Task: estimate the DFT (LDA) result for HfZrCSi (P4/mmm).
Answer: V/N 15.3 Å³ per atom

Q: What does DFT (PBEsol) give for ScAuGe (P63mc) (under 5 GPa pressure)?
A: The V/N is 17.5 Å³ per atom.
In the lab, ScAuGe (P63mc) at ambient pressure shows a volume of 18.34 Å³/atom (diffraction).

Q: What does DFT (LDA) give for ordered Sc0.5Al0.5N (P4/mmm) (+3.6% axial strain in the [110] direction)?
A: The V/N is 9.9 Å³ per atom.

Q: What does PET-OMAD-S (machine-learned potential) give for zinc-blende BeSe?
A: The V/N is 16.9 Å³ per atom.

Task: estimate the WC result for TaTiC2 (P4/mmm).
Answer: V/N 10.5 Å³ per atom

Q: What does PET-OMat-S (machine-learned potential) give for TaMoN2 (Pmm2)?
A: The V/N is 10.6 Å³ per atom.

Task: estimate the DFT (r2SCAN) result for B1 TaC (under 10 GPa pressure).
Answer: V/N 10.8 Å³ per atom
Experiment gives TaC (Fm-3m) at ambient pressure a volume of 11.04 Å³/atom (diffraction).

Q: What does GFN1-xTB (tight binding) give for anatase (TiO2)?
A: The V/N is 10.2 Å³ per atom.
In experiments on TiO2 (I41/amd), the volume is 11.17 Å³/atom (diffraction).